Simulation summary

formula, space group, case, experimental value, theory, remark, result
CO2, I-42d, -, "CO2 (Pa-3): Poisson's ratio 0.26 (80 K), longitudinal speed of sound 2.9 km/s (80 K, sound velocity measurement by Yamashita and Kato), transverse speed of sound 1.65 km/s (80 K, sound velocity measurement by Yamashita and Kato), Debye temperature 151.8 K (calorimetric, low-temperature limit)", PBEsol, -, elastic modulus C33 309.0 GPa; elastic modulus C44 169.4 GPa; Voigt-Reuss-Hill Poisson ratio ν_VRH 0.166; longitudinal acoustic velocity (polycrystalline average) 9.968 km s⁻¹; isotropic aggregate VS 6.309 km s⁻¹; Debye temperature from elastic constants 1051 K
YIn2Ga2Sb5, Immm, -, -, PBEsol, -, mean density of states in a window of roughly ±0.2 eV centred on EF 0.639 states/eV per atom
TiFePd2, I4/mmm, -, -, optB86b-vdW, -, magnetic moment 0.57 μ_B/atom
Pt2PdMn3, P3m1, -, -, PBEsol, not the ground state; without LO-TO splitting, highest Γ-point phonon frequency 295 cm^-1
Ga2Al6N4Sb3As, Cm, +4.5% uniaxial strain along [010], -, HSE06, -, calculated band-gap energy 0.00 eV
Fe2Au6Ni, C2/m, -, -, PBEsol, -, V/N 15.2 A^3/atom
double perovskite Ba2CoWO6, -, -, -, PBEsol, -, enthalpy of formation -2.42 eV/atom
Ca2Ir2Al7Cd, P2/m, -, -, PET-MAD-S 1.6 (machine-learned potential), -, isotropic shear modulus μ (Hill approximation) 49.61 GPa; Hill-averaged Young's modulus 122.7 GPa; Voigt-Reuss-Hill Poisson ratio ν_VRH 0.236; longitudinal acoustic velocity (polycrystalline average) 5.139 km s⁻¹; isotropic aggregate VS 3.019 km s⁻¹; Debye temperature from elastic constants 370.4 K
Bi3Sb2Se2, C2/m, -, -, BEEF-vdW, -, enthalpy of formation -0.11 eV/atom
Cs2MnF5, P4/mmm, "+1.5% biaxial strain in the (001) plane, other dimensions held", -, LDA, not the ground state, magnetic moment 0.50 μ_B/atom
Ca5PdAg4, P4/mmm, -, -, PBEsol, -, lowest zone-centre optic mode frequency (negative when imaginary) 37.26 cm^-1
Rh4NiAgZn6, I4/mmm, -, -, PBEsol, -, enthalpy of formation -0.31 eV/atom
In5P3As2, C2, -, -, PET-MAD-S 1.6 (machine-learned potential), -, Debye temperature from elastic constants 259.0 K
Se, Cmme, -, Se (grey selenium): band gap 1.8 eV (300 K), LDA, -, calculated band-gap energy 0.22 eV
NbAuAl, P6_3/mmc, -, -, AM05, -, enthalpy of formation -0.32 eV/atom
CsCl3, R-3m, -, -, HSE06, -, enthalpy of formation -1.04 eV/atom
ordered Cd0.5Hg0.5S0.5Se0.5, P222_1, -, -, PBE0, -, calculated band-gap energy 1.57 eV
CsRb4CuSb2, R-3m, +2.25% shear deformation between [0001] and [1-100], -, HSE06, -, mean nearest-neighbor separation 3.283 Å; shortest Cu–neighbor distance in the first coordination shell 2.511 Å; longest Cu bond length in the first coordination shell 2.511 Å
NbCoCu4, F-43m, +1.5% equibiaxial strain in (001), -, r²SCAN+rVV10, -, strain-induced change in total energy 5.637 meV/atom; average in-plane stress (tensile positive) 4.830 GPa
Cs2Cu2ZrTe4, C222, -, -, WC, doubtful: it includes the strain energy of another functional's geometry, enthalpy of formation -0.74 eV/atom
Ni5PdIn2, I4/mmm, -, -, r²SCAN, -, mean density of states in a window of roughly ±0.2 eV centred on EF 0.699 states/eV per atom; degree of spin polarisation around EF -66.01 %; isotropic shear modulus μ (Hill approximation) 71.89 GPa; Hill-averaged Young's modulus 188.9 GPa; elastic modulus C11 286.3 GPa; elastic modulus C12 86.68 GPa
TaMo2Te6, P-6m2, -, -, r²SCAN+rVV10, -, enthalpy of formation -0.31 eV/atom
GeSi5, C222, -, -, HSE06, -, V/N 20.4 A^3/atom
Nb3Co8Ni, P3m1, under an applied pressure of 12 GPa, -, PET-OMat-S (machine-learned potential), -, V/N 11.7 A^3/atom